Compound & Space group & System & expt. & Theory & Mean atomic volume [A^3/atom] \\
\hline
orthorhombic BiCuS$_{2}$ & Pnma, no. 62 & (001) plane strained biaxially by +2.4% & unstrained BiCuS2 (Pnma): volume 21.81 Å³/atom (diffraction) & PBE & 22.9 \\